First-principles data

- Ge3SiO8 (C2), -1% biaxial strain in the (001) plane: r²SCAN cell parameter a 6.976 angstrom, unit-cell edge length b 6.968 angstrom, lattice parameter c 7.052 angstrom, mass density 3.623 g/cc, mean NN distance 1.694 angstrom, shortest bond length from Si to its first coordination sphere 1.621 angstrom
- CuO6Pb2Zn (R3, no. 146): MACE-MPA-0 (machine-learned potential) formation enthalpy -1.0 eV/atom
- IrO5W (Amm2, no. 38), +0.8% biaxial strain in the (001) plane: DFT-LDA average DOS within approximately ±0.2 eV of the Fermi level 0.270 states/eV per atom
- ZrTe2 (P-3m1), +1.5% biaxial strain in the (0001) plane, other dimensions held: r²SCAN average DOS within approximately ±0.2 eV of the Fermi level 0.244 states/eV per atom, Fermi velocity averaged over the Fermi surface 4.624 10⁵ m/s
- LaLu2O6Y (Pm, no. 6): SCAN calculated lowest direct band-gap energy E_dir 3.989 eV
- Al2Li3 (R-3m, no. 166): optB88-vdW average volume per atom 16 Å3/atom
- Ge7Si (P3m1, no. 156): PET-MAD-S 1.6 (machine-learned potential) average volume per atom 23 Å3/atom
- C3Ge3Si5Ta (Pm, no. 6): PET-OMat-S (machine-learned potential) (remark: without LO-TO splitting) highest-frequency Γ mode without LO–TO splitting 788 cm^-1
- Y2O3 (R-3c): RPBE calculated energy gap 4.7 eV [experimental value: Y2O3 (cubic, Ia-3): band gap = 5.6 eV]
- BiKO6V2 (P4mm, no. 99): r²SCAN magnetic moment 0.0 Bohr magnetons per atom
- AgLaO2 (P-6m2, no. 187), -1.5% biaxial strain in the (0001) plane: PBEsol+D3 density of states at the Fermi level 0.061 states/eV per atom
- O6Os2Rb beta-pyrochlore, +3% uniaxial strain along [001], other dimensions held: GGA-PBEsol average DOS within approximately ±0.4 eV of the Fermi level 0.637 states/eV per atom, ΔE vs. the undeformed cell 8.485 meV per atom, uniaxial stress (+ tensile, − compressive) 6.524 GPa
- Ge2Ta (I4/mmm, no. 139), +1% uniaxial strain along [100]: rev-vdW-DF2 (remark: without LO-TO splitting) highest-frequency Γ mode without LO–TO splitting 217 cm^-1
- PtSeTe, 2D sheet, +0.5% biaxial strain in its plane: LDA (VWN) average DOS within approximately ±0.2 eV of the Fermi level 0.308 states/eV per atom
- Co2NiSi6 (Immm, no. 71), +1% uniaxial strain along [001]: MACE-MPA-0 (machine-learned potential) ΔE vs. the undeformed cell 0.805 meV per atom, uniaxial stress (+ tensile, − compressive) 1.979 GPa
- AlTaO4 (C2/m): PET-MAD-S 1.6 (machine-learned potential) average volume per atom 12 Å3/atom [experimental value: volume = 11.73 Å³/atom (diffraction)]
- Cs2Pb2Cl3I3 (Pmm2): PET-MAD-S 1.6 (machine-learned potential) formation enthalpy -1.5 eV/atom
- NiAg (R-3m): DFT-LDA average volume per atom 13 Å3/atom
- GeHfO4 (P-3m1), P3m1 order with 38% unlike pairs: r2SCAN+rVV10 effective mass of electrons 0.47 m0
- TiGe2 (Immm): GGA-PBE density of states at the Fermi level 0.601 states/eV per atom, Fermi velocity averaged over the Fermi surface 5.580 10⁵ m/s
- F6In2KMo (Fm-3m, no. 225): mBJ magnetic moment 0.3 Bohr magnetons per atom
- rock-salt SnTe (Fm-3m, no. 225), +1.6% uniaxial strain along [110]: GGA-PBEsol calculated energy gap 0.0 eV [experimental value: unstrained SnTe (Fm-3m): band gap = 0.3 eV (0 K)]
- GaAlNP (Pmm2), -0.75% uniaxial strain along [100]: GGA-PBEsol average volume per atom 15 Å3/atom
- spinel LiO4V2: WC average DOS within approximately ±0.4 eV of the Fermi level 0.625 states/eV per atom, spin polarization near the Fermi level 61.15 %, largest local spin magnetic moment μ_spin 1.030 μ_B
- Al2PAs (P3m1): GGA-PBE static k value 11
- S2Se2SnW, 2D sheet: DFT-LDA E_vac − EF 5.8 eV
- AgLiNbO6Ta (R3, no. 146): SevenNet-l3i5+D3(BJ) (machine-learned potential) incompressibility 85 GPa
- MnPtTe2 (Imm2, no. 44): GGA-PBEsol magnetic moment 0.9 Bohr magnetons per atom
- Ge3Si5Ti8 (C2/m, no. 12), -3% biaxial strain in the (100) plane, other dimensions held: GGA-PBE (remark: doubtful: the average over energy may be far from the value at the Fermi level itself, and can even change the other way) average DOS within approximately ±0.4 eV of the Fermi level 0.531 states/eV per atom
- In3BN4 (P3m1): DFT-LDA average volume per atom 13 Å3/atom
- C2WZr (P-6m2, no. 187): r²SCAN average DOS within approximately ±0.2 eV of the Fermi level 0.577 states/eV per atom, Fermi velocity averaged over the Fermi surface 3.064 10⁵ m/s, polycrystalline shear modulus in the Voigt-Reuss-Hill approximation 130.9 GPa, Young's modulus E in the Hill approximation 339.0 GPa, stiffness matrix element C11 487.0 GPa, stiffness matrix element C12 160.1 GPa
- GeSi4Sn3 (Cm, no. 8): PET-MAD-S 1.6 (machine-learned potential) formation enthalpy 0.1 eV/atom